First-principles data

At the HSE level, B₁₅Na (Imma) shows a theoretical Eg of 0.48 eV.
According to GGA-PBE, triclinic CuWO4 (P-1) (remark: in its own antiferromagnetic order) has a net spin moment of 0.00 μ_B/atom.
At the GGA-PBEsol level, MnPd (Pm3̄m) (remark: in its own antiferromagnetic order) shows a net spin moment of 0.00 μ_B/atom.
According to revPBE+D3, Bi2MnTe4 (R-3m) (remark: D3 may have made this false; the highest of several in any direction) has a long-wavelength LO phonon frequency ωLO of 157 cm^-1.
According to r²SCAN, Ni₂OTi₄ (Fd3̄m) has a net spin moment of 0.44 μ_B/atom.
At the PBE+D3 level, aluminum tungstate (Pbcn) (remark: D3 may have made this false; the highest polar mode's) shows a transverse optical phonon frequency at the Γ point of 1030 cm^-1.
Measurements on AgAuTe4 (P2/c) find b = 4.478 Å (X-ray structure refinement, on the paper's own axes). At the r²SCAN level, AgAuTe₄ (P2/c) shows a lattice parameter a of 9.005 angstrom, a lattice constant b of 4.605 angstrom, a lattice parameter c of 10.259 angstrom and a unit-cell angle β of 123.94 °.
In the lab, Co2FeGa (Fm-3m) shows a formation enthalpy of -103.2 kJ/mol (powder, 298 K, high-temperature direct synthesis calorimetry). At the r2SCAN0 level, Co2FeGa (Fm-3m) shows an E_form of -0.30 eV per atom.
Measurements on S3SnTl2 (C2/m) find a band gap of 1.44 eV (monoclinic). According to r2SCAN0, S₃SnTl₂ (C2/m) (after r2SCAN+rVV10 structural relaxation) has a theoretical Eg of 2.24 eV.
Experimentally, CuHf2 (I4/mmm) has a volume of 18.64 Å³/atom (diffraction). At the revTPSS level, C11b CuHf₂ shows a cell volume per atom of 18.1 Å3/atom.
At the r2SCAN+D3 level, sodium lutetium sulfide (R3̄m) shows an E_form of -2.14 eV per atom.
When Pb4Ga4GeS12 (P-421c) is measured, the volume is 23.43 Å³/atom (293 K, diffraction). At the BLYP level, Pb4Ga4GeS12 (P-421c) shows a cell volume per atom of 27.7 Å3/atom.
According to r2SCAN0, spinel zinc gallate (remark: the highest polar mode's) has a transverse optical phonon frequency at the Γ point of 582 cm^-1.
According to PBE+D3, chalcopyrite AgFeSe₂ has a lattice parameter a of 5.844 angstrom and a lattice parameter c of 10.746 angstrom.
In the lab, Pt3Tm (Pm-3m) shows a volume of 16.48 Å³/atom (diffraction). At the vdW-DF2 level, AuCu3-type Pt₃Tm shows a cell volume per atom of 18.9 Å3/atom.
In the lab, CsBr (Pm-3m) shows a = 4.29 Å (cubic CsCl type, quoted experimental value). According to vdW-DF-cx, CsCl-type CsBr (Pm-3m) has a lattice parameter a of 4.253 angstrom.
According to OFR2, C₆Cr₂₃ (Fm3̄m) has a spin moment of chromium of 0.00 μ_B.
At the r2SCANh level, tugarinovite (molybdenum dioxide) (remark: in its own antiferromagnetic order) shows a net spin moment of 0.00 μ_B/atom.
At the G0W0 from PBE level, BiErO₉W₂ (Pnma) (r2SCAN-optimized structure) (remark: 4f levels left out) shows a theoretical minimum direct band gap of 4.71 eV.
In the lab, ZrS3 (P21/m) shows a highest zone-centre phonon of 529 cm⁻¹ (298 K, Ag mode, Raman). According to OFR2, zirconium trisulfide (P2₁/m) (remark: without LO-TO splitting) has a highest phonon wavenumber at q = 0 (without LO–TO splitting) of 516 cm^-1.
According to r2SCAN+rVV10, B2 HfRh has a cohesive energy (Ec) of 7.13 eV per atom.
According to DD-RSH-CAM, Li3N (P6/mmm) (on the r2SCAN structure) has a theoretical minimum direct band gap of 2.92 eV.
Experimentally, Cs2SnI6 (Fm-3m) has a volume of 43.67 Å³/atom (293 K, diffraction). At the AM05 level, cesium hexaiodostannate double perovskite shows a cell volume per atom of 47.2 Å3/atom.
As measured, Ga3Nb5 (I4/mcm) has a = 10.32, c = 5.06 Å (W5Si3 type). According to r²SCAN, Ga₃Nb₅ (I4/mcm) has a lattice parameter a of 10.319 angstrom and a lattice parameter c of 5.053 angstrom.